We ran PET-OMat-S (machine-learned potential) on Cd5 Ni1 O6 (space group No. 12) (remark: without LO-TO splitting) and found that its ω_max(Γ) is 443 cm⁻¹. When Pb1 V2 (space group No. 139) is calculated with DFT (LDA) (remark: without LO-TO splitting), the ω_max(Γ) is 263 cm⁻¹. When Fe1 Nb1 Ti2 V2 (space group No. 12) ((100)-plane biaxial strain: -3%) is calculated with DFT-PBEsol (remark: without LO-TO splitting), the ω_max(Γ) is 407 cm⁻¹. We ran DFT-HSE06 on Ca1 F6 Na1 Rb2 (space group No. 225) (under 6 GPa) (remark: without LO-TO splitting) and found that its ω_max(Γ) is 470 cm⁻¹. When Ca1 Sc1 Zn4 (space group No. 47) is calculated with PET-OMat-S (machine-learned potential) (remark: without LO-TO splitting), the ω_max(Γ) is 220 cm⁻¹. We ran DFT-HSE06 on O3 Pb1 Si1 (space group No. 221) (remark: without LO-TO splitting) and found that its ω_max(Γ) is 570 cm⁻¹. When Hf6CNO (space group P312) (-4.5% uniaxial strain along [1-100], other dimensions held) is calculated with PET-OMAD-S (machine-learned potential) (remark: without LO-TO splitting), the ω_max(Γ) is 646 cm⁻¹. We ran DFT-PBEsol on Mg1 Zn1 Zr1 (space group No. 129) ((001)-plane biaxial strain: +2.4%) (remark: without LO-TO splitting) and found that its ω_max(Γ) is 244 cm⁻¹. We ran DFT-r2SCAN on Mg3 Mn1 Se2 Te2 (space group No. 160) (remark: not the ground state; without LO-TO splitting) and found that its ω_max(Γ) is 314 cm⁻¹. When Pd7In (space group I4/mmm) is calculated with DFT-PBEsol (remark: without LO-TO splitting), the ω_max(Γ) is 218 cm⁻¹. Measurements on O4 Sc1 V1 (I41/a) find a highest zone-centre phonon of 826.1 cm⁻¹ (powder, Raman). We ran r2SCAN+D3(BJ) on O4 Sc1 V1 (space group No. 63) (remark: without LO-TO splitting) and found that its ω_max(Γ) is 943 cm⁻¹. We ran MACE-MPA-0 (machine-learned potential) on Ba2 O6 Sc1 Zr1 (space group No. 12) (constrained to the Ba₂YZrO₆ lattice) (remark: without LO-TO splitting) and found that its ω_max(Γ) is 621 cm⁻¹. As measured, unstrained In0.8Ga0.2As (alloy, F-43m) has a highest zone-centre phonon of 250 cm⁻¹ (far-infrared reflectivity). When In4GaAs5 (space group Imm2) (-2% uniaxial strain along [100]) is calculated with DFT-r2SCAN (remark: without LO-TO splitting), the ω_max(Γ) is 248 cm⁻¹. We ran HISS on Cu1 Fe2 I1 O6 (space group No. 146) (remark: without LO-TO splitting) and found that its ω_max(Γ) is 755 cm⁻¹. When Cl6 Li1 Re1 (space group No. 12) is calculated with rVV10 (remark: without LO-TO splitting), the ω_max(Γ) is 359 cm⁻¹. When Ir1 Sb1 Zr1 (space group No. 216) is calculated with DFT-PBEsol (remark: without LO-TO splitting), the ω_max(Γ) is 204 cm⁻¹. We ran PET-OMat-S (machine-learned potential) on Ge1 Li4 Pd4 (space group No. 139) (remark: without LO-TO splitting) and found that its ω_max(Γ) is 417 cm⁻¹. When Ga1 Ir2 Sc1 (space group No. 225) ((110)-plane biaxial strain: -2%) is calculated with SevenNet-l3i5 (machine-learned potential) (remark: without LO-TO splitting), the ω_max(Γ) is 248 cm⁻¹. We ran DFT-PBEsol on LiO2 (space group P21/c) (remark: without LO-TO splitting) and found that its ω_max(Γ) is 1224 cm⁻¹. We ran DFT-r2SCAN on B1 Cu1 O1 Se1 (space group No. 9) (under 3 GPa) (remark: without LO-TO splitting) and found that its ω_max(Γ) is 1163 cm⁻¹. When Ag2 Al2 Mg1 (space group No. 12) (under 4.5 GPa) is calculated with DFT-r2SCAN (remark: without LO-TO splitting), the ω_max(Γ) is 364 cm⁻¹. We ran DFT-r2SCAN on Ag3 F1 Se1 (space group No. 146) (remark: without LO-TO splitting) and found that its ω_max(Γ) is 282 cm⁻¹. When C1 Ga1 Mn4 (space group No. 97) is calculated with DFT-HSE06 (remark: not the ground state; doubtful; without LO-TO splitting), the ω_max(Γ) is 567 cm⁻¹. When Al4 Ga1 N2 P3 (space group No. 119) is calculated with DFT-PBEsol (remark: without LO-TO splitting), the ω_max(Γ) is 579 cm⁻¹.